Simulation summary

1. Pb3S2Se in Cm, neutral Pb vacancy (site 4 of 6), 36-atom cell: r²SCAN theoretical maximum bandgap in the neighbourhood of the Fermi energy 0.849 eV, theoretical energy gap between occupied and unoccupied states 0.000 eV
2. MgAgAs-type TiPtGe, Be$_{\mathrm{Pt}}$, site fraction 1/8: DD-PBE0 theoretical maximum bandgap in the neighbourhood of the Fermi energy 0.596 eV, theoretical energy gap between occupied and unoccupied states 0.066 eV, total magnetic moment per cell 2 Bohr magnetons, maximum local spin moment 0.266 Bohr magnetons
3. Cu2ZnSiSe4 in Pmn21, Ni substituting for Cu, 1 in 8: HSE06 theoretical maximum bandgap in the neighbourhood of the Fermi energy 1.607 eV, theoretical energy gap between occupied and unoccupied states 1.607 eV, total magnetic moment per cell 1 Bohr magnetons, maximum local spin moment 0.954 Bohr magnetons; vs experimental value: undoped Cu2ZnSiSe4 (orthorhombic, wurtzite-derived, Pmn21): band gap 2.2 eV
4. kesterite CZGeS in I$\bar{4}$, no. 82, Sn$_{\mathrm{Ge}}$, site fraction 1/4: LDA theoretical maximum bandgap in the neighbourhood of the Fermi energy 0.419 eV, theoretical energy gap between occupied and unoccupied states 0.419 eV; vs experimental value: undoped Cu2ZnGeS4 (I-4): band gap 2.25 eV (single crystal, spectroscopic ellipsometry at room temperature)
5. ordered Sn$_{0.2}$Si$_{0.8}$C in R3m, no. 160, P$_{\mathrm{Si}}$ (site 1 of 4), 6.25% P doping: SCAN theoretical maximum bandgap in the neighbourhood of the Fermi energy 0.764 eV, theoretical energy gap between occupied and unoccupied states 0.000 eV
6. MgCd4Zn3O8 in P3m1, neutral O interstitial, 48-atom cell: HSE06 theoretical maximum bandgap in the neighbourhood of the Fermi energy 1.273 eV, theoretical energy gap between occupied and unoccupied states 1.273 eV
7. Tl$_{2}$ReBr$_{6}$ in C2/m, no. 12, Se$_{\mathrm{Br}}$ (site 1 of 2), site fraction 1/24: OFR2 (remark: not the ground state) theoretical maximum bandgap in the neighbourhood of the Fermi energy 0.451 eV, theoretical energy gap between occupied and unoccupied states 0.153 eV
8. ordered In$_{0.875}$Al$_{0.125}$P in Fmm2, no. 42, neutral O$_{\mathrm{i}}$, 32 atoms per supercell: TM theoretical maximum bandgap in the neighbourhood of the Fermi energy 1.091 eV, theoretical energy gap between occupied and unoccupied states 1.091 eV
9. glaserite-type K$_{1.5}$Na$_{0.5}$MoO$_{4}$ in P$\bar{3}$m1, no. 164, neutral F$_{\mathrm{i}}$, 42 atoms per supercell: HSE06 theoretical maximum bandgap in the neighbourhood of the Fermi energy 3.003 eV, theoretical energy gap between occupied and unoccupied states 3.003 eV, total magnetic moment per cell 1 Bohr magnetons, maximum local spin moment 0.717 Bohr magnetons
10. Y$_{3}$Sc$_{2}$InN$_{6}$ in C2, no. 5, Sr$_{\mathrm{Y}}$ (site 1 of 3), site fraction 1/9: r²SCAN theoretical maximum bandgap in the neighbourhood of the Fermi energy 1.219 eV, theoretical energy gap between occupied and unoccupied states 0.000 eV
11. Ga$_{2}$Se$_{2}$Te in I4$_{1}$md, no. 109: LDA theoretical maximum bandgap in the neighbourhood of the Fermi energy 1.529 eV, theoretical energy gap between occupied and unoccupied states 1.529 eV
12. Zr$_{2}$TiGeO$_{8}$ in I$\bar{4}$, no. 82: PBE0 theoretical maximum bandgap in the neighbourhood of the Fermi energy 5.768 eV, theoretical energy gap between occupied and unoccupied states 5.768 eV
13. GaAl$_{5}$As$_{3}$Sb$_{3}$ in Pmm2, no. 25: DD-RSH-CAM theoretical maximum bandgap in the neighbourhood of the Fermi energy 1.379 eV, theoretical energy gap between occupied and unoccupied states 1.379 eV
14. Sc$_{4}$InAlN$_{6}$ in Pm, no. 6, neutral v$_{\mathrm{Sc}}$ (site 1 of 4), 24 atoms per supercell: PBEsol theoretical maximum bandgap in the neighbourhood of the Fermi energy 1.348 eV, theoretical energy gap between occupied and unoccupied states 0.000 eV
15. wurtz-stannite MgCu$_{2}$SiS$_{4}$, Hf$_{\mathrm{Cu}}$, site fraction 1/8: optB86b-vdW (remark: doubtful) theoretical maximum bandgap in the neighbourhood of the Fermi energy 0.861 eV; vs experimental value: undoped MgCu2SiS4 (Pmn21): band gap 3.2 eV (powder, UV/Vis/NIR diffuse reflectance)
16. K2NiF4-type calcium orthosilicate, Pd$_{\mathrm{Ca}}$, 25% Pd doping: TPSSh theoretical maximum bandgap in the neighbourhood of the Fermi energy 2.596 eV, theoretical energy gap between occupied and unoccupied states 2.596 eV
17. ZnIn$_{2}$GeO$_{6}$ in R3, no. 146: r²SCANh theoretical maximum bandgap in the neighbourhood of the Fermi energy 3.026 eV, theoretical energy gap between occupied and unoccupied states 3.026 eV
18. ordered PbSe$_{0.5}$Te$_{0.5}$ in Pmmn, no. 59: PBEsol theoretical maximum bandgap in the neighbourhood of the Fermi energy 0.322 eV, theoretical energy gap between occupied and unoccupied states 0.322 eV; vs experimental value: PbSe0.5Te0.5 (alloy, Fm-3m): band gap 0.3 eV (300 K, optical gap)
19. RbGaBiH in P3m1, no. 156, Sn$_{\mathrm{Bi}}$, site fraction 1/9: HSE06 theoretical maximum bandgap in the neighbourhood of the Fermi energy 0.282 eV, theoretical energy gap between occupied and unoccupied states 0.000 eV
20. tetradymite-type Sb$_{2}$SeTe$_{2}$, As$_{\mathrm{Sb}}$, 7.14% As doping: HSE06+D3 theoretical maximum bandgap in the neighbourhood of the Fermi energy 0.344 eV, theoretical energy gap between occupied and unoccupied states 0.344 eV; vs experimental value: undoped Sb2SeTe2 (R-3m): band gap 0.34 eV (296 K, optical transmission)
21. K2CuBr3 in Pnma: PBEsol theoretical maximum bandgap in the neighbourhood of the Fermi energy 1.969 eV, theoretical energy gap between occupied and unoccupied states 1.969 eV
22. CdAl$_{2}$SnO$_{6}$ in R3, no. 146, Na$_{\mathrm{Cd}}$, site fraction 1/7: r²SCANh theoretical maximum bandgap in the neighbourhood of the Fermi energy 3.412 eV, maximum local spin moment 0.039 Bohr magnetons
23. Cu2CdO4 in I41/a, Cl substituting for O, 1 in 16: r²SCAN theoretical maximum bandgap in the neighbourhood of the Fermi energy 0.477 eV, theoretical energy gap between occupied and unoccupied states 0.000 eV
24. Ga$_{3}$Al$_{4}$P$_{2}$As$_{5}$ in R3m, no. 160: TASK theoretical maximum bandgap in the neighbourhood of the Fermi energy 1.941 eV, theoretical energy gap between occupied and unoccupied states 1.941 eV
25. ordered Mg$_{0.25}$Zn$_{0.75}$Te in Amm2, no. 38, Au$_{\mathrm{Zn}}$ (site 2 of 2), site fraction 1/12: HSE06 theoretical maximum bandgap in the neighbourhood of the Fermi energy 1.749 eV, theoretical energy gap between occupied and unoccupied states 0.000 eV; vs experimental value: undoped Mg0.25Zn0.75Te (alloy, F-43m): band gap 2.4 eV (UV-vis-NIR transmittance)
26. ramsdellite-type titanium(IV) oxide, Cr$_{\mathrm{Ti}}$, site fraction 1/8: r²SCANh theoretical maximum bandgap in the neighbourhood of the Fermi energy 2.000 eV, theoretical energy gap between occupied and unoccupied states 2.000 eV, total magnetic moment per cell 2 Bohr magnetons, maximum local spin moment 1.772 Bohr magnetons; vs experimental value: undoped TiO2 (anatase, I41/amd): band gap 3.2 eV (bulk)
27. SnGeSi2Se8 in C2: HSE06 theoretical maximum bandgap in the neighbourhood of the Fermi energy 2.630 eV, theoretical energy gap between occupied and unoccupied states 2.630 eV
28. α-quartz GeO2 in P3121: HSE06 theoretical maximum bandgap in the neighbourhood of the Fermi energy 5.478 eV, theoretical energy gap between occupied and unoccupied states 5.478 eV; vs experimental value: band gap 6.6 eV (hexagonal, quartz type)
29. ZrSn$_{3}$SSe$_{7}$ in P1, no. 1, neutral Se$_{\mathrm{Sn}}$ (site 1 of 3), 24 atoms per supercell: revPBE0 (remark: doubtful) theoretical maximum bandgap in the neighbourhood of the Fermi energy 1.121 eV, theoretical energy gap between occupied and unoccupied states 1.121 eV
30. MgZn3O4 in I4/mmm, neutral Zn vacancy (site 1 of 2), 40-atom cell: TM theoretical maximum bandgap in the neighbourhood of the Fermi energy 1.761 eV, theoretical energy gap between occupied and unoccupied states 0.000 eV; vs experimental value: MgZn3O4 (alloy, P63mc): band gap 3.83 eV (film, optical absorption)
31. MgSe (magnesium selenide) in R3m, no. 160, P$_{\mathrm{Se}}$ (site 3 of 3), site fraction 1/12: HISS theoretical maximum bandgap in the neighbourhood of the Fermi energy 2.720 eV, theoretical energy gap between occupied and unoccupied states 0.000 eV, total magnetic moment per cell 1 Bohr magnetons, maximum local spin moment 0.522 Bohr magnetons; vs experimental value: undoped MgSe (zinc blende, F-43m): band gap 4.05 eV (300 K)
32. BaB$_{2}$PbO$_{6}$ in R$\bar{3}$, no. 148, H$_{\mathrm{O}}$, site fraction 1/24: HISS (remark: doubtful) theoretical maximum bandgap in the neighbourhood of the Fermi energy 1.706 eV